CuHg₂GaTe₃S (space group #8) ((001)-plane biaxial strain: +2.4%) was studied in r2SCAN, where its V/N equals 29.2 Å3/atom. TiTaRu₂ (space group #63) was studied in PBEsol, where its V/N equals 14.8 Å3/atom. CsLaTe2 (space group R3m) (-1.2% uniaxial strain along [11-20]) was studied in r2SCAN, where its V/N equals 43.8 Å3/atom. Within PBEsol, Eu₃Zn₂Ga (space group #123) is found to have a V/N of 24.3 Å3/atom. Within PBEsol, SrFe₂PAs (space group #107) is found to have a V/N of 16.5 Å3/atom. Within MACE-MPA-0 (machine-learned potential), cubic perovskite CaNbO3 (space group Pm-3m) is found to have a V/N of 13.2 Å3/atom. Within LDA, In₂GaAl₃P₆ (space group #115) is found to have a V/N of 21.5 Å3/atom. Within r2SCAN, InAl₃Sb₃As (space group #160) is found to have a V/N of 29.1 Å3/atom. Within r²SCAN+rVV10, ScAl₃N₄ (space group #156) ((0001)-plane biaxial strain: -1%) is found to have a V/N of 11.2 Å3/atom. In the lab, InSb (F-43m) at ambient pressure shows a volume of 34.12 Å³/atom (diffraction). Within PBEsol, zinc-blende InSb (space group F-43m) (at 1 GPa) is found to have a V/N of 33.9 Å3/atom. Within rMS-RPBEl, MgGa₂S₃Te (space group #1) is found to have a V/N of 25.8 Å3/atom. Within r2SCAN, BSiGeP (space group Cc) is found to have a V/N of 16.0 Å3/atom.